## fluorite-type VH2
DFT-PBE results
volume: 6 Å³/atom
experiment: volume 6.49 Å³/atom (diffraction)

## orthorhombic InGaSeTe (Fmmm), uniaxial strain ∥ [010]: +1.5%
DFT-PBEsol results
volume: 27 Å³/atom

## mohite (Cu2SnS3)
SevenNet-0 (machine-learned potential) results
volume: 20 Å³/atom
experiment: volume 20.11 Å³/atom (diffraction)

## cubic CoNi3V8 (Pm-3m)
SevenNet-l3i5 (machine-learned potential) results
volume: 14 Å³/atom

## YSc3InN5 (Imm2)
DFT (r2SCAN) results
volume: 12 Å³/atom

## orthorhombic Sn2SSe (Pmm2), ε_biax = +1% in the (001) plane
DFT-PBE results
volume: 27 Å³/atom

## orthorhombic Ca3La3Sn2 (Pmmm), ε_biax = -3% in the (001) plane
PET-MAD-S 1.6 (machine-learned potential) results
volume: 31 Å³/atom

## hexagonal CuSiN2 (P-6m2)
PBE+D3(BJ) results
volume: 11 Å³/atom